Simulation summary

We ran hybrid DFT (HSE06) on Mg9Sb2AsN3 (Cmmm) and found that its theoretical minimum direct band gap is 1.74 eV.
When Sn2TeI2 (R-3m) is calculated with hybrid DFT (HSE06), the theoretical minimum direct band gap is 1.26 eV.
When CuSrBaH5 (Ama2) is calculated with hybrid DFT (HSE06), the theoretical minimum direct band gap is 3.18 eV and the theoretical Eg (with SOC) is 2.64 eV.
When Co2AsP3 (P2_1) is calculated with hybrid DFT (HSE06), the theoretical minimum direct band gap is 0.78 eV and the theoretical Eg (with SOC) is 0.75 eV.
When BaRa2Te3 (P-3m1) is calculated with hybrid DFT (HSE06), the theoretical minimum direct band gap is 2.79 eV, the theoretical Eg (with SOC) is 2.18 eV, the theoretical density is 5.83 g cm⁻³ and the formation energy with respect to competing phases is 2 meV atom⁻¹.
When ZnIn2SnAs4 (I-42m) is calculated with hybrid DFT (HSE06), the theoretical minimum direct band gap is 0.49 eV, the theoretical Eg (with SOC) is 0.37 eV, the theoretical density is 5.49 g cm⁻³ and the formation energy with respect to competing phases is 6 meV atom⁻¹.
We ran r2SCAN+U on Mn2Mg5O8 (Immm) and found that its theoretical minimum direct band gap is 1.17 eV.
We ran r2SCANh on IrIn19Bi12O48 (P1) and found that its theoretical minimum direct band gap is 2.33 eV, its theoretical Eg (with SOC) is 2.01 eV, its theoretical density is 8.02 g cm⁻³ and its formation energy with respect to competing phases is 102 meV atom⁻¹.
When ZnOHF (Pnma) is calculated with DFT (r2SCAN), the theoretical minimum direct band gap is 3.64 eV.
When W2Cs2O7 (P-1) is calculated with hybrid DFT (HSE06), the theoretical minimum direct band gap is 6.13 eV.
Experimentally, GaLiO2 (orthorhombic, Pna21) has a band gap of 5.6 eV. We ran hybrid DFT (HSE06) on alpha-GaLiO2 (R-3m) and found that its theoretical minimum direct band gap is 6.20 eV and its theoretical Eg (with SOC) is 6.00 eV.
When CsRu(CN)3 (Fm-3m) (no spin) is calculated with DFT (r2SCAN), the theoretical minimum direct band gap is 3.31 eV.
We ran HSE06+D3 on PbThO4 (C2/c) and found that its theoretical minimum direct band gap is 3.20 eV, its theoretical Eg (with SOC) is 3.10 eV, its theoretical density is 9.97 g cm⁻³ and its formation energy with respect to competing phases is 53 meV atom⁻¹.
When BeZnMgTe3 (Cc) is calculated with hybrid DFT (HSE06), the theoretical minimum direct band gap is 3.14 eV and the theoretical Eg (with SOC) is 2.63 eV.
We ran hybrid DFT (HSE06) on MgTiTeO6 (P321) and found that its theoretical minimum direct band gap is 4.20 eV and its theoretical Eg (with SOC) is 4.11 eV.
In the lab, SiO2 (P42/mnm) shows an optical gap of 8.75 eV (single crystal, 290 K, optical absorption threshold). When rutile-type SiO2 is calculated with hybrid DFT (HSE06), the theoretical minimum direct band gap is 7.65 eV.
We ran r2SCAN+rVV10 on Ga3LuBa2O8 (P4/mmm) and found that its theoretical minimum direct band gap is 1.56 eV.
In the lab, PdF2 (phase not stated) shows a density of 5.8 g/cm³ (293 K). When PdF2 (Pbcn) is calculated with hybrid DFT (HSE06), the theoretical minimum direct band gap is 3.53 eV, the theoretical Eg (with SOC) is 3.31 eV, the theoretical density is 5.72 g cm⁻³ and the formation energy with respect to competing phases is 12 meV atom⁻¹.
We ran DFT (r2SCAN) on Al2Cu2SeS3 (C2) and found that its theoretical minimum direct band gap is 2.03 eV.
When (H3O)Ti2O3(HF)F3·2H2O (P21) is calculated with hybrid DFT (HSE06), the theoretical minimum direct band gap is 3.82 eV.
We ran hybrid DFT (HSE06) on Mo2Tl6O9 (Fm-3m) and found that its theoretical minimum direct band gap is 2.56 eV and its theoretical Eg (with SOC) is 2.35 eV.
We ran hybrid DFT (HSE06) on Mg2YbN2 (P-3m1) and found that its theoretical minimum direct band gap is 1.04 eV and its theoretical Eg (with SOC) is 0.49 eV.
When PtCs2Te2S (P-1) is calculated with hybrid DFT (HSE06), the theoretical minimum direct band gap is 1.75 eV and the theoretical Eg (with SOC) is 1.70 eV.
When MgCdO2 (R-3m) is calculated with hybrid DFT (HSE06), the theoretical minimum direct band gap is 3.44 eV, the theoretical Eg (with SOC) is 2.95 eV, the theoretical density is 6.28 g cm⁻³ and the formation energy with respect to competing phases is 60 meV atom⁻¹.
We ran hybrid DFT (HSE06) on PdMg2Te2 (I-42d) and found that its theoretical minimum direct band gap is 0.65 eV and its theoretical Eg (with SOC) is 0.51 eV.
We ran hybrid DFT (HSE06) on SnTeO4F2 (Pbcn) and found that its theoretical minimum direct band gap is 3.45 eV and its theoretical Eg (with SOC) is 3.45 eV.
When Pt2P8IF23 (Cm) is calculated with HSE06+D3, the theoretical minimum direct band gap is 4.58 eV and the theoretical density is 3.26 g cm⁻³.
We ran hybrid DFT (HSE06) on alpha-BaZr(PO4)2 (C2/m) and found that its theoretical minimum direct band gap is 6.21 eV.
We ran hybrid DFT (HSE06) on YNaCs2H3F3 (P4/mmm) and found that its theoretical minimum direct band gap is 4.52 eV and its theoretical Eg (with SOC) is 4.41 eV.
We ran DFT (r2SCAN) on AlScO3 (Pna2_1) and found that its theoretical minimum direct band gap is 5.22 eV.
We ran HSEsol on Ti3Mg2O8 (P4_332) and found that its theoretical minimum direct band gap is 5.37 eV, its theoretical density is 3.64 g cm⁻³ and its formation energy with respect to competing phases is 39 meV atom⁻¹.
When V2Y5O12 (P-1) is calculated with r2SCAN+U, the theoretical minimum direct band gap is 1.05 eV.